DFT results

Task: estimate the SOGGA result for CeCu3B2 (P6/mmm, #191).
Answer: near-Fermi-level density of states (DOS, window half-width ≈ 0.2 eV) 0.975 states/eV per atom

Task: estimate the PET-OMat-S (machine-learned potential) result for Cs2Rb2AuBr2Cl (P2/m).
Answer: V/N 46.0 Å³ per atom

Q: What does r2SCAN+rVV10 give for Sb2STe2 (R-3m, #166)?
A: The V/N is 29.9 Å³ per atom.

Task: estimate the r2SCAN result for InSnCu2 (P-3m1) (P-3m1 order with 25% unlike pairs).
Answer: formation energy 0.01 eV/atom

Task: estimate the r2SCAN+SOC result for La2BiTe (Cmme, #67).
Answer: near-Fermi-level density of states (DOS, window half-width ≈ 0.4 eV) 0.524 states/eV per atom

Task: estimate the PET-MAD-S 1.6 (machine-learned potential) result for Al6Sb5As (Cm).
Answer: Hill shear modulus 28.84 GPa, Hill-averaged Young's modulus 73.25 GPa, Poisson's ratio (Hill) 0.270, estimated Vickers hardness (empirical correlation) 4.355 GPa, isotropic aggregate V_P 4.708 km/s and shear sound speed (polycrystalline) 2.643 km/s

Q: What does AM05 give for ZrNiGe4 (P4/mmm, #123) (under biaxial strain of +2% in the (001) plane, other dimensions fixed)?
A: The near-Fermi-level density of states (DOS, window half-width ≈ 0.2 eV) is 0.465 states/eV per atom.

Q: What does PET-OMat-S (machine-learned potential) give for B3AlN4 (Amm2, #38) (remark: without LO-TO splitting)?
A: The ω_max(Γ) is 1048 cm^-1.

Q: What does vdW-DF-cx give for Rb2Sn3Te5 (C2/m, #12)?
A: The V/N is 38.7 Å³ per atom.

Task: estimate the HSE12s result for titanium(II) selenide (P-6m2, #187).
Answer: near-Fermi-level density of states (DOS, window half-width ≈ 0.2 eV) 0.121 states/eV per atom

Q: What does SevenNet-0 (machine-learned potential) give for K3Na2AuO2Te (P-4m2, #115)?
A: The Hill shear modulus is 11.59 GPa, the Hill-averaged Young's modulus is 29.94 GPa, the elastic stiffness constant C11 is 40.03 GPa, the elastic stiffness constant C12 is 14.13 GPa, the elastic stiffness constant C13 is 10.93 GPa and the elastic stiffness constant C33 is 68.02 GPa.

Q: What does PBEsol give for cubic cesium lead tribromide (Pm-3m, #221)?
A: The V/N is 40.6 Å³ per atom.
Experimentally, it has a volume of 40.45 Å³/atom (diffraction).

Q: What does SCAN give for MoPt3Cu2 (P4/mmm, #123)?
A: The near-Fermi-level density of states (DOS, window half-width ≈ 0.2 eV) is 0.545 states/eV per atom.

Q: What does r2SCAN give for Cu2NiSn (P4/mmm, #123) (-1.5% axial strain in the [110] direction)?
A: The mean strain normal to the load axis is 0.481 %.

Q: What does HSE06 give for Cs2Na2ZrSe4 (C222)?
A: The formation energy is -1.41 eV/atom.

Q: What does evGW0@PBEsol give for TlCu2InCl6 (R-3, #148) (-1.5% axial strain in the [11-20] direction)?
A: The computed direct gap E_g,dir is 3.282 eV.

Task: estimate the LDA result for Y2MnNi4P3 (P-4m2) (remark: doubtful: it includes the strain energy of another functional's geometry).
Answer: formation energy -0.94 eV/atom

Task: estimate the PBEsol result for Ca2AuO2I (R-3m).
Answer: median optical transition energy 6.288 eV

Task: estimate the r2SCAN result for Cu5Fe (Cmmm, #65).
Answer: magnetic moment 0.51 μ_B/atom

Task: estimate the HSEsol result for LaCu2Ga2 (P4/nmm) (on the lattice of LaIr2Ga2).
Answer: computed E_gap 0.00 eV

Q: What does LDA+U give for SnVF5 (Immm, #71) (magnetic moments reversed on every other (110) plane)?
A: The magnetic moment is 0.00 μ_B/atom.

Q: What does PBEsol give for MoPO5 (C2/c, #15) (remark: without LO-TO splitting)?
A: The ω_max(Γ) is 1044 cm^-1.

Task: estimate the GFN1-xTB (tight binding) result for B1 germanium carbide.
Answer: near-Fermi-level density of states (DOS, window half-width ≈ 0.2 eV) 0.478 states/eV per atom, mean Fermi speed 5.485 10⁵ m/s and relative energy vs. the R3m polymorph 959.0 meV atom⁻¹

Task: estimate the HSE06 result for YWN3 (C2/m, #12).
Answer: unit-cell edge length a 13.69 Å, b 3.541 Å, cell parameter along the c axis 5.900 Å, mass per unit volume 7.316 g cm⁻³, average nearest-neighbour interatomic distance 1.945 Å and β (conventional cell) 92.90 degrees